Calculated properties

CoPtNi<sub>6</sub>Si<sub>8</sub> (cobalt platinum nickel silicide) (space group No. 6) was studied in DFT (PBEsol), where its cell length a equals 5.133 angstrom, its unit-cell parameter b equals 3.363 angstrom, its c lattice constant equals 11.27 angstrom, its D<sub>calc</sub> equals 7.094 g/cm3, its average nearest-neighbour interatomic distance equals 2.276 angstrom and its β (conventional cell) equals 90.26 °.
Within DFT (PBE), GaGe3 (space group Fm-3m) is found to have a V/N of 19 A^3/atom.
intermetallic Ba<sub>2</sub>RuMnBi<sub>4</sub> (space group No. 119) (+1.5% biaxial strain in the (001) plane) was studied in MACE-MPA-0 (machine-learned potential), where its strain-induced change in total energy equals 1.761 meV/atom and its average in-plane stress (tensile positive) equals 0.575 GPa.
Within DFT-LDA, W<sub>3</sub>MoSe<sub>8</sub> (tungsten molybdenum selenide) (space group No. 44) (-0.5% biaxial strain in the (001) plane) is found to have a directionally averaged hole effective mass (harmonic mean) of 0.829 m_0.
A 2D sheet of antimony triiodide (SbI<sub>3</sub>) (-1.6% biaxial strain in its plane) was studied in HSE06@PBE, where its calculated smallest direct gap equals 2.991 eV.
Within PW91, LuBa<sub>2</sub>Cu<sub>3</sub>O<sub>6</sub> (lutetium barium copper oxide) (space group No. 123) (+1.6% uniaxial strain along [001]) is found to have a strain-induced change in total energy of 1.185 meV/atom and an applied uniaxial stress (σ > 0 for tension) of 1.524 GPa.
Within MACE-MPA-0 (machine-learned potential), intermetallic Co<sub>2</sub>PtNi<sub>9</sub> (space group No. 123) is found to have a formation energy of 0.0 eV atom⁻¹.
CoAl (space group R-3m) was studied in DFT-LDA (remark: doubtful: it includes the strain energy of another functional's geometry), where its relative energy E<sub>rel</sub> vs. the CsCl-type polymorph equals 401.9 meV/atom.
Within MACE-MPA-0 (machine-learned potential), Sr<sub>6</sub>SnGeO<sub>2</sub> (space group No. 44) is found to have a bulk modulus B<sub>0</sub> of 47 GPa.
Within PBEsol+D3, silicon diselenide (SiSe<sub>2</sub>) (space group No. 194) is found to have a near-Fermi-level density of states (DOS, window half-width ≈ 0.2 eV) of 0.388 states/eV per atom and a relative total energy (Ibam phase taken as zero) of 354.6 meV/atom.
InGa<sub>5</sub>N<sub>6</sub> (indium gallium nitride) (space group No. 8) (+3% uniaxial strain along [001], other dimensions held) was studied in r2SCAN meta-GGA, where its electron effective mass equals 0.14 m_0.
zincblende hafnium nitride was studied in DFT (PBEsol), where its bulk modulus B<sub>0</sub> equals 209 GPa. As measured, HfN (Fm-3m) has a bulk modulus of 260 GPa.